First-principles data

[DFT-PBEsol] orthorhombic LiZr3NiPt2AlSn2 (Imm2): computed lowest direct bandgap = 0.84 eV, computed band gap including spin-orbit coupling = 0.74 eV
[DFT-HSE06] rhombohedral Ge6Si11 (R-3m): computed energy gap = 1.6 eV
[DD-RSH-CAM with spin-orbit coupling] tetragonal SrAgCuSiTe4 (I-4): computed DD-RSH-CAM direct–fundamental gap difference Eg,dir − Eg = 0.00 eV
[r²SCAN+rVV10] Na2CuSb (Cmcm): shear elastic modulus = 17 GPa, E = 43 GPa
[DFT-r2SCAN] cubic Ce6TaN8 (Fm-3m): theoretical density = 7.70 g/cc, decomposition energy (negative if stable) = 73 meV/atom, atomisation energy per atom = 6.25 eV per atom, DOS at the Fermi level = 0.97 per eV per atom
[HSE06+D3] monoclinic Pt2P8IF23 (Cm): formation enthalpy = -2.3 eV per atom
[r²SCAN+rVV10] rhombohedral LaGe30MoTe32 (R3m): formation enthalpy = -0.1 eV per atom
[DFT-r2SCAN] tetragonal Mn3Rh4PdAgIn3 (P4/nmm): net spin moment = 1.1 μ_B/atom
[DFT-r2SCAN] cubic NiSn2(111) surface (Fm-3m), spin-paired calculation: vacuum work function = 4.3 eV
[DFT-r2SCAN] rhombohedral Hf3O(10-10) surface (R-3c): vacuum work function = 3.2 eV
[DFT-r2SCAN] tetragonal Ti2Ir4CuGa (P4/mmm): shear elastic modulus = 102 GPa, E = 270 GPa
[r²SCAN+U] rhombohedral ZnNi3O7 (R-3): computed energy gap = 1.4 eV
[DFT-r2SCAN] PdAu10ZnTl6As4P8 (Pm), (001) surface, slab: large: H adsorption energy (r2SCAN) = 0.05 eV, r2SCAN Ead(CO) = -0.58 eV, E_ads(H) − E_ads(CO) (r²SCAN) = 0.63 eV
[DFT-r2SCAN] hexagonal CeZr3C2N2 (P63mc): formation enthalpy = -1.4 eV per atom
[DFT-HSE06] Hf2ZrSe6 (P-3m1), wavelength: 1550: 1550 nm refractive index calculated with the HSE06 hybrid functional = 3.05, double refraction at 1550 nm calculated from HSE06 hybrid-functional bands = 0.506
[r²SCAN+rVV10] tetragonal Na3Ba4CuTe4F4 (P-42m): theoretical density = 5.09 g/cc, decomposition energy (negative if stable) = 36 meV/atom, atomisation energy per atom = 4.29 eV per atom
[r²SCAN+rVV10] HgSe (Pmma): net spin moment = 0.0 μ_B/atom
[DFT-HSE06] tetragonal Li4Ba6Mg2NF17 (P4/mmm): computed energy gap = 1.9 eV
[DFT-r2SCAN] orthorhombic La4SnBiON(120) surface (Pmn21) (remark: on (120), with the saddle 0.16 eV below the gas): NH3 dissociation barrier starting from the gas-phase molecule at the r2SCAN level = 0.00 eV
[DFT-r2SCAN] tetragonal BaCu2SiS4 (I-42m): net spin moment = 0.0 μ_B/atom
[r²SCAN+rVV10] triclinic Sn2Ta2O7 (P1): volume per atom = 14 A^3/atom; vs observed: Sn2Ta2O7 (Fd-3m): volume = 13.04 Å³/atom (diffraction)
[r²SCANh] Y11Al23Ge2N36 (P1): computed band gap including spin-orbit coupling = 2.26 eV, decomposition energy (negative if stable) = 116 meV/atom
[NEVPT2] trigonal MgPdTeO6 (P321): d–d excitation energy to the ³T_2(F) state of nickel(II) = 0.98 eV, Ni²⁺ ³A_2 → ³T_1(F) transition energy = 1.67 eV, E(³T_1(P)) of Ni²⁺ = 3.29 eV
[DFT-r2SCAN] BaCdO2 (Pnma), (001) surface: specific surface energy = 0.9 J/m2